Crystal & Space group & Case & lab value & Method & Result \\
\hline
monoclinic ordered TiSi$_{0.5}$Ge$_{0.5}$ & C2/m & - & - & PBEsol & cell length a 8.386 Å; b-axis length 3.627 Å; c-axis lattice parameter 4.382 Å; ρ$_{calc}$ 5.473 g/cm³; mean nearest-neighbour distance 2.603 Å; ∠(a, c) of the conventional cell 116.6 degrees \\
trigonal NbMoS$_{3}$Se & P3m1 & - & - & PBE+D3(BJ) & cell length a 3.250 Å; c-axis lattice parameter 12.16 Å \\
trigonal W$_{2}$MoVS$_{8}$ & P3m1 & - & - & PBE+D3(BJ) & cell length a 3.149 Å; c-axis lattice parameter 23.93 Å \\
trigonal ordered In$_{0.75}$Ga$_{0.25}$Se$_{0.75}$S$_{0.25}$ & P3m1 & - & - & PBE+D3(BJ) & cell length a 3.915 Å; c-axis lattice parameter 16.40 Å \\
rhombohedral Pb$_{4}$SnSe$_{5}$ & R$\bar{3}$m & - & - & PBEsol & cell length a 4.293 Å; c-axis lattice parameter 52.61 Å \\
baddeleyite TiO$_{2}$ & - & - & density = 4.72 g/cm³ (akaogiite) & PBEsol & cell length a 4.788 Å; b-axis length 4.871 Å; c-axis lattice parameter 5.006 Å; ρ$_{calc}$ 4.614 g/cm³; mean nearest-neighbour distance 1.917 Å; ∠(a, c) of the conventional cell 100.0 degrees \\
orthorhombic Ba$_{3}$AlAs$_{3}$ & Cmce & point defect Sr$_{Ba}$ (7-fold site), 1 in 12 & - & PBEsol & cell length a 19.67 Å; b-axis length 6.795 Å; c-axis lattice parameter 13.17 Å; average distance from the dopant site to its 7 nearest neighbors 3.351 Å; relative variation of the volume per atom -0.906 % \\
trigonal ordered CuIn$_{0.5}$Ga$_{0.5}$O$_{2}$ & P$\bar{3}$m1 & point defect Zn$_{Cu}$, 1 in 8 & - & PBE & cell length a 3.199 Å; c-axis lattice parameter 11.69 Å; average distance from the dopant site to its 2 nearest neighbors 1.911 Å; relative variation of the volume per atom 1.255 % \\
delafossite AgInO$_{2}$ & - & - & a = 3.276, c = 18.875 Å (3-layer polytype, powder X-ray diffraction) & PBEsol & cell length a 3.283 Å; c-axis lattice parameter 18.82 Å; ρ$_{calc}$ 7.225 g/cm³; mean nearest-neighbour distance 2.091 Å; minimum nearest-neighbour distance 2.061 Å \\
cubic Ta$_{2}$Si & Fm$\bar{3}$m & - & - & PBE & cell length a 6.049 Å \\
trigonal Ga$_{3}$Al$_{3}$As$_{5}$Sb & P3m1 & point defect Si$_{Ga}$ (next to 1 As and 3 Sb), 8.33% Si & - & r2SCAN & cell length a 4.074 Å; c-axis lattice parameter 19.90 Å; average distance from the dopant site to its 4 nearest neighbors 2.517 Å; relative variation of the volume per atom 0.233 % \\
rhombohedral ordered AlP$_{0.75}$As$_{0.25}$ & R3m & point defect S$_{As}$, 1 in 4 & - & PBEsol & cell length a 3.892 Å; c-axis lattice parameter 38.14 Å; average distance from the dopant site to its 4 nearest neighbors 2.441 Å; relative variation of the volume per atom -1.234 % \\